{"formula": "Ru₂IrSi₃", "sg": "P4/mmm", "xc": "HSEsol", "mean density of states in a window of roughly ±0.2 eV centred on EF [states/eV per atom]": 0.312}
{"formula": "IrB2", "sg": "Pmmn", "xc": "r2SCAN+D3(BJ)+SOC", "mean density of states in a window of roughly ±0.2 eV centred on EF [states/eV per atom]": 0.255}
{"formula": "Sn₂S₃ (ditin trisulfide)", "sg": "R-3m", "xc": "DFT (r2SCAN)", "mean density of states in a window of roughly ±0.2 eV centred on EF [states/eV per atom]": 0.238}
{"formula": "ordered Mg₀.₂₅Zn₀.₇₅Te₀.₂₅Se₀.₇₅", "sg": "Pm", "xc": "DFT-PBEsol", "bulk elastic modulus [GPa]": 56}
{"formula": "PbAl2Si2O8", "sg": "P-3", "xc": "DFT (r2SCAN)", "remark": "doubtful", "mh* (harmonic average over directions) [m₀]": 2.502}
{"formula": "Ti₄CN", "sg": "Cmmm", "xc": "hybrid DFT (HSE06)", "calculated VBM–CBM gap [eV]": 0.0}
{"formula": "Sc₅InAlN₇", "sg": "R3m", "xc": "DFT (r2SCAN)", "effective mass of electrons [m₀]": 0.42}
{"formula": "LaPdSb", "sg": "F-43m", "xc": "DFT-PBEsol", "minimum optical phonon frequency ω_min at the Γ point (imaginary modes negative) [cm^-1]": 113.8}
{"formula": "LaCu₂Ga₃", "sg": "P6/mmm", "xc": "hybrid DFT (HSE06)", "ΔHf [eV/atom]": -0.5}
{"formula": "2H-carborundum", "sg": "P6₃mc", "case": "+1.5% isotropic strain within the (11-20) plane", "experiment": "unstrained SiC (cubic, F-43m): smallest direct gap 6.0 eV (300 K)", "xc": "hybrid DFT (HSE06)", "calculated minimum direct band gap [eV]": 5.063}
{"formula": "ordered Pb₂CdS₁.₅Se₁.₅", "sg": "C2/m", "case": "+2.25% [010] uniaxial strain", "xc": "hybrid DFT (HSE06)", "minimum optical phonon frequency ω_min at the Γ point (imaginary modes negative) [cm^-1]": -46.59}
{"formula": "SrHOBr", "sg": "P63mc", "xc": "DFT (r2SCAN)", "lattice parameter along the a axis [angstrom]": 4.193, "c-axis lattice parameter [angstrom]": 10.59, "mass density [g/cc]": 3.801, "average nearest-neighbour interatomic distance [angstrom]": 1.840}
{"formula": "AgZnPO₄ (silver zinc phosphate)", "sg": "I-4", "experiment": "AgZnPO4 (P21/c): volume 14.08 Å³/atom (296 K, diffraction)", "xc": "hybrid DFT (HSE06)", "average volume per atom [A^3/atom]": 14}
{"formula": "CsRhTe₂", "sg": "R-3m", "xc": "TM", "mh* (harmonic average over directions) [m₀]": 0.417}
{"formula": "Co₂PtNiAl₂", "sg": "P-4m2", "xc": "DFT-PBEsol", "average volume per atom [A^3/atom]": 14}
{"formula": "In3Al2As3Sb2", "sg": "R3m", "case": "-1.5% biaxial strain in the (10-10) plane", "xc": "DFT-PBEsol", "average volume per atom [A^3/atom]": 28}
{"formula": "ordered Cd₀.₈Hg₀.₂S₀.₆Se₀.₄", "sg": "Imm2", "xc": "DFT (r2SCAN)", "effective mass of electrons [m₀]": 0.10}
{"formula": "BaGa₃Al", "sg": "I4mm", "xc": "DFT-PBEsol", "ΔHf [eV/atom]": -0.4}
{"formula": "Li₃TbBi₂", "sg": "P-3m1", "xc": "hybrid DFT (HSE06)", "calculated VBM–CBM gap [eV]": 0.0}
{"formula": "LiCo₂Ge", "sg": "Fm-3m", "xc": "DFT (r2SCAN)", "electron-phonon resistivity at 300 K [μΩ-cm]": 4}
{"formula": "PtNO₂F₆", "sg": "Cmmm", "case": "P = 2 GPa", "xc": "r2SCAN+D3(BJ)", "mean density of states in a window of roughly ±0.2 eV centred on EF [states/eV per atom]": 0.527, "DOS spin polarization near EF [%]": -93.85, "largest single-site spin moment (m_max) [μB]": 0.415}
{"formula": "AgPtCuAl", "sg": "Pmmm", "xc": "EAM (force field)", "remark": "doubtful: it relaxed to a cell whose proportions differ from the given one's by over 8%", "minimum optical phonon frequency ω_min at the Γ point (imaginary modes negative) [cm^-1]": 106.7}
{"formula": "LiThNTe", "sg": "R-3m", "xc": "r2SCAN+D4", "static dielectric constant ε0": 16}
{"formula": "ordered Ga₀.₇₅Al₀.₂₅P₀.₅As₀.₅", "sg": "P3m1", "case": "+2.4% [1-100] uniaxial strain", "xc": "hybrid DFT (HSE06)", "calculated VBM–CBM gap [eV]": 1.6}